Simulation summary

| Compound | Symmetry | Method | Result | expt. |
|---|---|---|---|---|
| Zr2RuPtSb2 | R3m | r2SCAN | net spin moment 0.00 μB/atom | - |
| Mn2FeWO6 | P1, no. 1 | r²SCAN+U | maximum local moment m_max 4.17 μB; μ_0M_s 0.00 T; energy of the lowest non-ferromagnetic order relative to the ferromagnetic state -31 meV per magnetic atom | - |
| Ti3AuC2 MAX phase | - | r2SCAN | volume 12.7 Å³ per atom | - |
| K4Na2O3 | C2/m | HSE06 | ΔE_f -1.01 eV/atom | - |
| Pb2ZnTiO5 | P4mm, no. 99 | vdW-DF-cx | ΔE_f -1.82 eV/atom | - |
| LiVF3 | R3c, no. 161 | PBE | net spin moment 0.60 μB/atom | - |
| Cr3Ga | R-3m, no. 166 | r²SCAN+rVV10 | ΔE_f -0.06 eV/atom | Cr3Ga (Pm-3n): formation enthalpy = -47.1 kJ/mol, or -0.122 eV per atom (give or take 0.019, by high-temperature direct synthesis calorimetry) |
| NbSiCl8 | C2/m | r²SCAN+rVV10 | net spin moment 0.00 μB/atom | - |
| UCuPO | P4/nmm, no. 129 | r2SCAN | ΔE_f -1.86 eV/atom | - |
| ScZrN2 | R-3m, no. 166 | derived from r²SCAN and from the RPA on formation and cohesion (on PBE's orbitals) | RPA correction to the formation energy 0.13 eV/atom | - |
| Bi2AcO4Cl | P4/mmm, no. 123 | r²SCAN+rVV10 | shear modulus 29 GPa; modulus of elasticity 78 GPa | - |
| CsCaCl3 (cesium calcium chloride) | R-3c, no. 167 | G0W0 with the Bethe-Salpeter equation (from r²SCAN) | computed optical band gap (G0W0-BSE) 7.64 eV; G0W0-BSE energy of the first direct exciton 7.64 eV; computed binding energy of the exciton associated with the optical gap 0.92 eV | - |